Simulation summary

1. FeCoAl2, (110)-cut slab, ca. 8 Å thick, outermost cobalt exchanged for iridium: DFT (PBEsol) (remark: doubtful) net magnetic moment 0.30 μB per atom
2. Zr2N2S (P-3m1), P_N defect, 1 out of 12: TASK calculated widest gap near the Fermi level 0.715 eV, calculated gap between filled and empty levels 0.715 eV [expt.: Zr2N2S (P63/mmc): optical gap 2.9 eV (film, nanostructure, 99 nm, ellipsometry)]
3. TaMnFeSn(110) (F-43m), thickness t = 6.4 Å: DFT (r2SCAN) surface energy 1.36 J/m²
4. FeNiSe4(001) (P21/c), thickness t = 11.5 Å: DFT-LDA net magnetic moment 0.04 μB per atom
5. Mg2Co3CuO8 (R3m): r2SCAN+rVV10 largest spin moment on one atom 0.571 μB
6. PuOBr(100) (P4/nmm), thickness t = 10.1 Å: DFT (PBEsol) mean distance to the nearest neighbour 2.494 Å, distance between the film's outermost nuclei 7.770 Å, shortest distance between two atoms 2.142 Å
7. MoPt7 (I4/mmm): OFR2 density of states within about 0.4 eV of the Fermi level 1.129 states/eV per atom
8. RaAg2SnS4 (I222): SCAN mean electron effective mass 0.29 electron masses